Calculated properties

r2SCAN and r2SCAN+rVV10 predicts that monoclinic InGa₂Te₃ in C2/m, no. 12 has an εs of 11.1.

DFT-r2SCAN predicts that KSn4(PO4)3 in R3c has an εs of 6.8.

DFT-r2SCAN predicts that Au3SnP7 in P21/m has an εs of 21.0.

DFT-r2SCAN gives GaIrS in Pmn21 an εs of 24.0.

DFT-r2SCAN predicts that LiSr3TaO6 in R-3c has an εs of 20.6.

r2SCAN and r2SCAN+rVV10 predicts that orthorhombic Ba₂CdTe₃ in Pnma, no. 62 has an εs of 12.8.

r2SCAN and r2SCAN+rVV10 predicts that monoclinic Se₂O₂F₂ in C2, no. 5 has an εs of 8.9.

DFT-r2SCAN gives Ba3Ga2N4 in Pnna an εs of 27.9.

DFT-r2SCAN predicts that orthorhombic CaInAlS₄ in Cmcm, no. 63 has an εs of 9.9.

PBEsol+U predicts that spinel zinc thiochromite in Fd3̄m, no. 227 has an εs of 11.5.

r2SCAN and HSE06 gives orthorhombic LuCuB₅O₁₀ in Ibam, no. 72 an εs of 7.0.

r2SCAN and r2SCAN+rVV10 gives trigonal CsCu₃S₂ in P3̄m1, no. 164 an εs of 6.5.

r2SCAN+rVV10 and HSE06 predicts that NaCeSe2 in R-3m has an εs of 12.5.

r2SCAN and r2SCAN+rVV10 predicts that CaMg2BiP in P3m1 has an εs of 15.5.

DFT-r2SCAN gives Sr2P7Br in P213 an εs of 24.1.

DFT-r2SCAN gives monoclinic LiLaO₂ in P2₁/c, no. 14 an εs of 20.4.

r2SCAN and r2SCAN+rVV10 predicts that In4As3P in P-43m has an εs of 15.0.

DFT-r2SCAN gives rhombohedral Sr₂BN₂Br in R3̄m, no. 166 an εs of 7.3.

r2SCAN+U and HSE06 predicts that monoclinic Ag₂Co₃F₈ in C2/m, no. 12 has an εs of 6.7.

DFT-r2SCAN predicts that monoclinic Ag₂Mg₃F₈ in C2/m, no. 12 has an εs of 5.5.

DFT-r2SCAN predicts that triclinic LiPbP₃O₉ in P1̄, no. 2 has an εs of 10.6.

DFT-r2SCAN predicts that SrS2O7 in P-1 has an εs of 4.6.

DFT-r2SCAN predicts that trigonal indium tellurate (In₂TeO₆) in P321, no. 150 has an εs of 11.4.

DFT-r2SCAN predicts that monoclinic BaGa₂Si₂O₈ in C2/c, no. 15 has an εs of 7.9. In the lab, BaGa2Si2O8 (phase not stated) shows a static permittivity of 7.6 (ceramic, at microwave frequency).

DFT-r2SCAN gives monoclinic Ag₃SnF₇ in Cm, no. 8 an εs of 10.0.

DFT-r2SCAN predicts that tetragonal La₂SF₄ in P4₂/mnm, no. 136 has an εs of 14.7.

DFT-r2SCAN gives orthorhombic CsH₂F₃ in P2₁2₁2₁, no. 19 an εs of 5.7.

DFT-r2SCAN gives monoclinic distrontium titanate (Sr₂TiO₄) in P2₁/c, no. 14 an εs of 12.0. In experiments on Sr2TiO4 (I4/mmm), the static permittivity is 42 (polycrystal, microwave dielectric measurement).

DFT-r2SCAN predicts that rhombohedral MgZnO₂ in R3̄m, no. 166 has an εs of 15.7.

DFT-r2SCAN gives Hg3BeS4 in I-42m an εs of 19.4.

DFT-r2SCAN predicts that HgCd2O3 in R-3m has an εs of 12.1.

r2SCAN+U and HSE06 gives SrFe2(SeO3)4 in P2/m an εs of 10.6.